Calculated properties

According to LDA (VWN), USbTe (I4/mmm, #139) has a density of electronic states g(E) within roughly 0.2 eV on either side of the Fermi level of 2.836 states/eV per atom, a spin polarization near the Fermi level of 89.24 % and a highest spin moment of any atom of 2.196 μ_B. Experimentally, USbTe (tetragonal P4/nmm) has an ordered moment of 1.93 μB (single crystal, for U, magnetization). At the HSE level, In2AlGa2P4As (Cm, #8) (+2.4% uniaxial strain along [100]) shows a calculated smallest valence-to-conduction band gap at the same k-point of 1.777 eV, a strain energy E_s of 5.066 meV per atom and a longitudinal stress in uniaxial tension (+) or compression (−) of 2.930 GPa. According to HSE, NaCu3Te2 (R-3m, #166) (remark: doubtful: this method may have relaxed the cell to another structure than the given one) has a calculated energy band gap of 1.1 eV. At the r2SCAN+D3(BJ) level, C2H3AgClN (P2_1/m, #11) (at 0.5 GPa) shows an average electron effective mass of 1.79 m_0. According to DFT-LDA, SrNbF6 (Fm-3m, #225) (-1.2% uniaxial strain along [110]) has a calculated energy band gap of 0.0 eV. At the DFT-LDA level, InBiS (C2/m, #12) shows a directional harmonic mean hole mass ⟨1/m_h*⟩⁻¹ of 0.161 m_0. At the r2SCAN+SOC level, TiWCu2Rh2 (Imm2, #44) shows a volume per atom of 14 Å³ per atom. According to r²SCAN, CuGa2PSe2 (I-4m2) has a ρ_calc of 5.097 g/cm³, a ⟨d_NN⟩ of 2.380 Å, an a of 3.898 Å, a c-axis lattice parameter of 16.80 Å and a P-site bond length averaged over the 4 nearest neighbours of 2.365 Å. At the HSEsol+SOC level, Rb3ClBr2 (P-3m1, #164) shows a C33 of 21.09 GPa, a C44 of 11.92 GPa, a Hill-averaged Poisson ratio of 0.284, a polycrystalline P-wave velocity of 2.779 km s⁻¹, a transverse sound velocity v_t of the polycrystalline aggregate of 1.527 km s⁻¹ and an elastic-constant Debye temperature T_D of 150.3 K. According to HSE06+D3(BJ), SiP2O6F2 (P-3) has a calculated energy band gap of 8.6 eV. According to PBE0, C16H11N3 (P-1, #2) (at 4 GPa) has a calculated smallest valence-to-conduction band gap at the same k-point of 2.924 eV. According to r2SCAN+D3(BJ), C4I2F6Te (C2/c, #15) has a ρ_calc of 3.298 g/cm³, a ⟨d_NN⟩ of 1.629 Å, an a of 9.358 Å, a cell parameter along the b axis of 13.10 Å, a c-axis lattice parameter of 9.258 Å and a lattice parameter β (conventional cell) of 105.3 °. According to rev-vdW-DF2, CuAsSe4 (C2/m, #12) has a calculated energy band gap of 0.0 eV. According to rev-vdW-DF2, AuCl3 (P21/c) (+1.5% biaxial strain in the (001) plane) has a volume per atom of 26 Å³ per atom. When unstrained AuCl3 (P21/c) is measured, the volume is 26.81 Å³/atom (diffraction). At the GGA-PBEsol level, Sr2Ti2Sb2OF2 (I4/mmm, #139) (+0.75% biaxial strain in the (001) plane) (remark: without LO-TO splitting) shows a highest-frequency Γ mode without LO–TO splitting of 472 cm^-1. According to HSEsol, Rh4CuAl5 (P4/mmm, #123) has a density of electronic states g(E) within roughly 0.2 eV on either side of the Fermi level of 0.157 states/eV per atom.